DFT results

[r2SCAN meta-GGA] rokühnite (Cl₂FeH₄O₂), (110) face, 17.3-Å-thick slab (remark: doubtful: the cell isn't fully relaxed): work function = 4.26 eV
[DFT (PBE)] FeAl (Pm-3m), (110) surface, 8.1 Å film: work function = 4.57 eV
[DFT (PBEsol)] Cu₂NbTi (#10), (100) face, 14.4-Å-thick slab: work function = 3.91 eV
[DFT-LDA] FeB-type titanium monosilicide, (001) face, 12.3-Å-thick slab: work function = 4.31 eV
[DFT (PBE)] moly disulfide, Br on the S site in a sheet, sublattice concentration 1/24 (remark: doubtful): work function = 4.09 eV
[DFT (PBEsol)] PbBi (P4/mmm), (110) surface, 7.5 Å film: work function = 3.89 eV
[r2SCAN meta-GGA] CMoNNb (#156), (112̄0) face, 8.8-Å-thick slab: work function = 3.75 eV
[DFT-LDA] AuGa (#62), (100) face, 9.3-Å-thick slab: work function = 4.61 eV
[DFT (PBEsol)] GeSiTi (#12), (100) face, 20.6-Å-thick slab: work function = 4.24 eV
[DFT (PBE)] AsCsFe₂Si (#107), (100) face, 3.7-Å-thick slab: work function = 3.78 eV
[DFT (PBE)] Fe3Co2Ni (Cmmm), (010) surface, 17.5 Å film: work function = 4.70 eV
[DFT-LDA] SrGaAl (P-6m2), (11-20) surface, 4.4 Å film: work function = 2.80 eV
[DFT (PBEsol)] IrRu (#187), (112̄0) face, 9.5-Å-thick slab: work function = 4.84 eV
[r2SCAN meta-GGA] B2 RuTi (Pm-3m), (110) surface, 8.6 Å film: work function = 4.62 eV
[DFT-LDA] CoMnSi (#62), (100) face, 5.6-Å-thick slab: work function = 4.33 eV
[DFT-LDA] PtS₂Se₂Sn, Bi on the Se site in a sheet, doped with 25% bismuth (remark: doubtful): work function = 5.85 eV
[PW91] diarsenic triselenide, neutral As vacancy (3-fold site) in a sheet, supercell size: 30 atoms (remark: doubtful): work function = 5.21 eV
[DFT (PBEsol)] CHf₂N₃V₂ (#12), (010) face, 6.1-Å-thick slab: work function = 3.67 eV
[rev-vdW-DF2] zirconium boride, film, in (112̄0) orientation,, thickness ≈ 8 Å: work function = 4.23 eV
[DFT (PBE)] NbTaC2 (P4/mmm), (110) surface, 4.4 Å film: work function = 3.46 eV
[DFT (PBE)] CdO₃Pd (#9), (010) face, 7.1-Å-thick slab: work function = 6.16 eV
[DFT (PBEsol)] PtFe, (110) film, about 8 Å thick: work function = 5.07 eV
[MS2] Ge₃LaRh (#107), (100) face, 6.6-Å-thick slab: work function = 3.98 eV
[DFT (PBEsol)] full-Heusler GeMnNi₂, (110) face, 4.0-Å-thick slab: work function = 4.39 eV
[DFT (PBE)] TaNb2WO8 (Cmm2), (010) surface, 10.5 Å film: work function = 3.95 eV
[vdW-DF2] selenium monosulfide (#123), (001) face, 13.7-Å-thick slab: work function = 5.24 eV
[DFT (PBE)] ditantalum pentoxide, film, in (010) orientation,, ~13 Å thick, outermost O replaced by Se: work function = 4.33 eV
[r2SCAN meta-GGA] Ge₂MoSi₄W₂ (#42), (100) face, 4.6-Å-thick slab: work function = 4.71 eV
[DFT (PBE)] hafnium monosilicide, film, in (100) orientation,, ~14 Å thick, outermost Hf replaced by Zr: work function = 2.62 eV
[DFT (PBE)] fluorite-type cobalt disilicide (#225), (111) face, 18.4-Å-thick slab: work function = 5.13 eV; vs observed: CoSi2 (Fm-3m): work function = 4.77 eV (photoemission in ultrahigh vacuum)
[DFT (PBEsol)] ScMo2Ga4 (I4/mmm), (101) surface, 12.3 Å film: work function = 4.62 eV
[DFT-LDA] 1T'-molybdenum(IV) telluride, freestanding sheet, 1 ML: work function = 4.80 eV; vs observed: MoTe2 (1T' (monoclinic), P21/m): work function = 4.5 eV (film, UPS)